Formula	Symmetry	Case	Theory	Remark	Result	expt.
TiBr3	-	free-standing 2D crystal, uniaxial ε = +1.5% along the shortest lattice translation	DFT-PBE	-	electron work function 4.85 eV	-
Tl2TeCl6	Fm-3m, no. 225	+1% uniaxial strain parallel to [001]	PET-MAD-S 1.6 (machine-learned potential)	without LO-TO splitting	highest Γ-point phonon frequency 302 cm⁻¹	-
NiFe	Pm-3m	-	WC	-	formation enthalpy 0.11 eV atom⁻¹	-
CrP	P6_3/mmc, no. 194	-	DFT-PBE	-	magnetic moment per atom 1.38 μB/atom	-
Cd3SnSe2Te2	Pmmm, no. 47	-	DFT-PBE	doubtful: it includes the strain energy of another functional's geometry	formation enthalpy -0.42 eV atom⁻¹	-
YLuSi2O7	C2, no. 5	-1.6% uniaxial strain parallel to [001]	TPSS	-	average volume per atom 12.7 Å3/atom	-
TiMo3N4	P2/m, no. 10	lattice fixed to that of HfMo3N4	DFT-PBE	-	theoretical band gap 0.00 eV	-
TiMo	Cmmm	-0.5% uniaxial strain along [010]	DFT (LDA)	-	theoretical band gap 0.00 eV	-
m-ZrO2	-	-	HSE06@PBE	-	theoretical lowest direct band-gap energy E_dir 5.630 eV	smallest direct gap 5.3 eV (monoclinic, electron energy loss spectroscopy)
L10 NiCu	-	(001) in-plane biaxial strain of -0.8%	DFT (LDA)	-	lowest zone-centre optic mode frequency (negative when imaginary) 195.9 cm⁻¹	-
YGe2SbS5	-	free-standing 2D crystal	HSE06@PBE	doubtful	CBM depth below vacuum 4.63 eV	-
Pt3Ag	Pm-3m, no. 221	lattice fixed to that of Pt3Sn	DFT-PBE	-	average DOS within approximately ±0.2 eV of the Fermi level 0.998 states/eV per atom; Fermi-surface average of v_F 3.927 10⁵ m/s	-
MgCdZnO3	P3m1, no. 156	-	DFT-PBEsol	-	conduction-band effective mass 0.14 m₀	-
TiTaW2Co12	Amm2, no. 38	(001) in-plane biaxial strain of +0.75%	EAM (force field)	-	energy relative to the unstrained structure 1.351 meV atom⁻¹; mean in-plane stress σ_∥ (positive = tensile) 2.312 GPa	-
In4GaAlAs5P	Cm	-	PET-OMat-S (machine-learned potential)	-	average volume per atom 27.0 Å3/atom	-
chalcopyrite MgSiN2	I-42d	-0.8% uniaxial strain along [001]	hybrid DFT (HSE06)	-	theoretical band gap 4.74 eV	unstrained MgSiN2 (wurtzite-type superstructure, orthorhombic, Pna21): band gap 5.6 eV (powder, X-ray absorption and emission spectroscopy)
SnWSe4	P2/m, no. 10	-	rev-vdW-DF2	-	theoretical band gap 0.00 eV	-
Li4PdCdAl2	R3m, no. 160	-	PET-OMAD-S (machine-learned potential)	without LO-TO splitting	highest Γ-point phonon frequency 409 cm⁻¹	-
Ag2CuAl	P4/mmm, no. 123	at 16 GPa	DFT-PBEsol	-	average DOS within approximately ±0.2 eV of the Fermi level 0.272 states/eV per atom; Fermi-surface average of v_F 11.21 10⁵ m/s	-
In2CrO6	P-31m, no. 162	-3% uniaxial strain parallel to [0001]	DFT-PBEsol	-	cell length a 5.253 angstrom; lattice constant c 4.150 angstrom; density 6.323 g/cm^3; mean NN distance 1.907 angstrom; shortest center-to-vertex distance in the O coordination polyhedron 1.835 angstrom; d_max from O to its first coordination shell 1.835 angstrom	-
Fe2W Laves phase	-	-	r2SCAN+rVV10	doubtful: it includes the strain energy of another functional's geometry	formation enthalpy 0.21 eV atom⁻¹	-
SnGe5Se2Te4	Cm	-1% uniaxial strain along [001]	DFT (LDA)	-	directionally averaged hole effective mass (harmonic mean) 0.155 m₀; energy relative to the unstrained structure 1.031 meV atom⁻¹; stress along the uniaxial loading direction (positive for tension) -1.358 GPa	-
In2GaPAs2	P3m1, no. 156	-	DFT-PBEsol	-	lowest zone-centre optic mode frequency (negative when imaginary) 41.62 cm⁻¹	-
HfTiO4	P2/c	+0.5% uniaxial strain along [001]	MACE-MPA-0 (machine-learned potential)	-	average volume per atom 11.3 Å3/atom	-
Ti5Nb5Ge6	Amm2, no. 38	-	DFT-PBEsol	-	theoretical band gap 0.00 eV	-
KTiAsCl2	P-6m2, no. 187	-	GW (G0W0@PBE)	-	theoretical band gap 1.08 eV	-
Sn2HfTiO6	Amm2	+2.4% uniaxial strain along [001]	PET-MAD-S 1.6 (machine-learned potential)	-	energy relative to the unstrained structure 2.487 meV atom⁻¹; stress along the uniaxial loading direction (positive for tension) 2.411 GPa	-
InSe	R3m	-	CHGNet 0.3.0+D3(BJ) (machine-learned potential)	without LO-TO splitting	highest Γ-point phonon frequency 166 cm⁻¹	highest zone-centre phonon 227 cm⁻¹ (gamma (layered), Raman)
Ni2Ti2P3F3	R3, no. 146	-	DFT-PBE	-	theoretical band gap 0.00 eV	-
MoSeTe	P6_3mc, no. 186	-	B3PW91	-	theoretical lowest direct band-gap energy E_dir 2.255 eV	-
Pd2CuSn	P2_1/m, no. 11	lattice fixed to that of Ag2CuSn	DFT-PBE	-	average DOS within approximately ±0.2 eV of the Fermi level 0.403 states/eV per atom	-
3C-AlN	-	(111) in-plane biaxial strain of +1.5%	DFT-PBE	-	average volume per atom 10.9 Å3/atom	unstrained AlN (P63mc): volume 10.43 Å³/atom (diffraction)